Compound, Symmetry, System, Theory, Remark, Result, measured
YScAu4, P4/mmm, -, DFT (r2SCAN), -, electron-phonon resistivity at 300 K 12.0 uOhm cm, -
HoPS4, I4_1/acd, absolute temperature 300 K, DFT (r2SCAN), -, 50% quantile of the κL-weighted phonon frequency distribution 29 cm-1; 90% quantile of the κL-weighted phonon frequency distribution 62 cm-1, -
Cs2Al2O(AsO4)2, P-1, p-type conduction, r2SCAN + spin-orbit coupling, "The holes are so heavy that they may hop rather than move in bands, which the calculation assumes", thermoelectric power at 900 K and a carrier density of 1e+18 cm⁻³ 877 μV/K; thermoelectric power at 900 K and a carrier density of 1e+19 cm⁻³ 678 μV/K; thermoelectric power at 900 K and a carrier density of 1e+20 cm⁻³ 480 μV/K; thermoelectric power at 900 K and a carrier density of 1e+21 cm⁻³ 282 μV/K, -
β-Zr2O(PO4)2, -, p-type conduction, HSE06 + spin-orbit coupling, -, thermoelectric power at 300 K and a carrier density of 1e+18 cm⁻³ 684 μV/K; thermoelectric power at 300 K and a carrier density of 1e+19 cm⁻³ 486 μV/K; thermoelectric power at 300 K and a carrier density of 1e+20 cm⁻³ 290 μV/K; thermoelectric power at 300 K and a carrier density of 1e+21 cm⁻³ 117 μV/K, -
CaNiIn2, Cmcm, -, DFT (r2SCAN), -, wavenumber shift per unit pressure of the highest-lying mode 6.2 cm-1/GPa; −∂ln ν/∂ln V for the topmost phonon mode 2.03; γ_min for phonon modes with ω ≥ 50 cm-1 0.9; bulk modulus (K) 62 GPa, -
Tl3BSe3, P2_1/m, -, r2SCAN and r2SCAN+rVV10, -, highest polar LO phonon frequency 729 cm-1, -
Na5InS4, P21/m, at 300 K, DFT (r2SCAN), -, median mean free path of heat carriers 8.8 nm; thermal-conductivity-weighted median phonon group velocity 2.3 km s⁻¹; median relaxation time of heat-carrying phonons 3.6 ps, -
SrGaTaO5, C2/c, -, DFT (r2SCAN), -, highest polar LO phonon frequency 800 cm-1, -
C8H14O12Sr2, P2_1/c, -, r2SCAN+rVV10, -, "root-mean-square displacement of carbon atoms along a at 298 K 0.103 angstrom; C rms displacement from equilibrium along b, ⟨u_b²⟩^(1/2), at 298 K 0.119 angstrom; rms displacement of C along c at 298 K 0.099 angstrom; root-mean-square displacement of oxygen atoms along a at 298 K 0.134 angstrom; O rms displacement from equilibrium along b, ⟨u_b²⟩^(1/2), at 298 K 0.149 angstrom; rms displacement of O along c at 298 K 0.133 angstrom", -
HgCdS2, I-42d, -, r2SCAN+rVV10, -, "single-axis rms displacement u_rms (Hg, 298 K) 0.186 angstrom; single-axis rms displacement u_rms (Cd, 298 K) 0.147 angstrom; single-axis rms displacement u_rms (S, 298 K) 0.134 angstrom", -
calcite-type VBO3, -, -, r2SCAN+U, -, magnetic moment per atom 0.40 μB/atom, net moment 0.362 μB/atom (from static magnetisation)
Ag4InF7, P-1, -, DFT (r2SCAN), -, electronic contribution to the dielectric constant 3.48; ε0 − ε∞ 17.6; RI 1.86; Δn 0.102; reflectance in the transparent region below the gap 0.091; electronic contribution to the polarizability 18.7 Å³ per formula unit, -